Calculated properties

| crystal | space group | system | functional | remark | result | measured |
|---|---|---|---|---|---|---|
| TaZrHfSe6 | - | neutral tantalum on the hafnium site in a sheet, 36-atom cell | LDA | - | DOS within ~0.4 eV of E_F 0.355 states/eV per atom | - |
| Ni2Ir (0 0 1) surface | I4/mmm, no. 139 | 15.4 Å film | OFR2 | - | work function 4.81 eV | - |
| ordered GaP0.75Sb0.25 | Cm, no. 8 | - | r2SCAN | - | calculated smallest direct gap 0.684 eV | - |
| ordered Mg0.4Cd0.6Te (1 0 0) surface | Imm2, no. 44 | 4.6 Å film | r2SCAN | - | γ_surf 0.27 J m-2 | - |
| CuLuAs2 | P4/nmm, no. 129 | cobalt atom occupying a copper lattice site, 1 in 8 | r2SCAN | - | unit cell dimension a 3.837 Å; unit-cell parameter c 9.713 Å; mean distance between the dopant and its 8 nearest neighbours 2.598 Å; change in cell volume per atom -0.086 % | - |
| Ni3HfGe2 (10-10) surface | P6_3/mmc, no. 194 | 3.5 Å film | PBEsol | - | DOS within ~0.2 eV of E_F 0.997 states/eV per atom | - |
| luzonite Cu3AsS4 | - | - | TM | - | DOS within ~0.4 eV of E_F 0.201 states/eV per atom | - |
| B2 RuHf (1 1 0) surface | Pm-3m, no. 221 | 9.1 Å film | PBEsol | - | DOS within ~0.2 eV of E_F 0.617 states/eV per atom | - |
| BiPtBaO6 | P312, no. 149 | neutral hydrogen in an interstitial position, 27-atom cell, from the pure elements | r2SCAN | - | defect formation energy -1.76 eV | - |
| Pd6La2P (0001) surface | R-3m, no. 166 | 17.0 Å film | r²SCAN+SOC | - | γ_surf 1.04 J m-2 | - |
| In2GaSe2S | P3m1 | - | rVV10 | - | unit cell dimension a 3.967 Å; unit-cell parameter c 24.46 Å | - |
| InZnAgTi | P4mm, no. 99 | - | mBEEF | - | DOS within ~0.4 eV of E_F 0.542 states/eV per atom | - |
| Pd3HfTe7Se | P3m1, no. 156 | lead atom occupying a palladium lattice site (site 3 of 3), 1 in 9 | BEEF-vdW | doubtful: it includes the strain energy of another functional's geometry | substitution energy E_sub 0.75 eV | - |
| NiPt4Ca2Ge3 | P-4m2, no. 115 | neutral calcium-site vacancy, 30-atom cell, from the pure elements | r²SCAN+SOC | doubtful: it includes the strain energy of another functional's geometry | defect formation energy 3.56 eV | - |
| tetradymite-type Sb2SeTe2 | R-3m, no. 166 | yttrium atom occupying an antimony lattice site, 1 in 14 | rVV10 | doubtful | calculated maximum gap around the Fermi energy 0.220 eV; calculated electronic gap between occupied and empty levels 0.220 eV | undoped Sb2SeTe2 (R-3m): band gap = 0.34 eV (296 K, optical transmission) |
| Nb6TaHf | Amm2, no. 38 | manganese atom occupying a tantalum lattice site, 16.7% Mn | WC | - | DOS within ~0.4 eV of E_F 1.358 states/eV per atom | - |
| Ni2PtTe3SeS2 | P1, no. 1 | - | r²SCAN+rVV10 | - | theoretical density 7.737 g/cm3; mean nearest-neighbour (NN) spacing 2.426 Å; unit cell dimension a 6.231 Å; b-axis lattice constant 6.233 Å; unit-cell parameter c 6.270 Å; mean Se–neighbor distance (3 nearest neighbors) 2.497 Å | - |
| Pb5Se2Te3 | I4/mmm | (100) surface, 6.7 Å film | r2SCAN | - | γ_surf 0.49 J m-2 | - |
| La6SiP2S3 | C2/m, no. 12 | - | vdW-DF3-opt2 | - | DOS within ~0.4 eV of E_F 0.343 states/eV per atom | - |
| Pb2GeBr6 | P-31m, no. 162 | - | r²SCAN+rVV10 | - | calculated maximum gap around the Fermi energy 2.451 eV; calculated electronic gap between occupied and empty levels 2.451 eV | - |
| Sb6S4Te5 | C2/m, no. 12 | nanosheet, 1 layer | MS-B86bl | - | EA 4.52 eV | - |
| HfIrSn | - | (110) film, about 9 Å thick, with Ru for the outermost Ir | PBEsol+DMFT | - | largest long-lived d-shell local moment in the paramagnetic state 0.112 Bohr magnetons; largest instantaneous d-shell magnetic moment 1.463 Bohr magnetons; quasiparticle mass enhancement factor m*/m_b 1.052 | - |
| ScZrP2 | P4/mmm | (110) surface, 7.9 Å film | LDA+SOC | - | calculated energy band gap 0.00 eV | - |
| β-TeO3 | - | beryllium atom occupying a tellurium lattice site, 1 in 8 | r²SCAN+D3(BJ) | doubtful: it includes the strain energy of another functional's geometry | substitution energy E_sub 4.92 eV | - |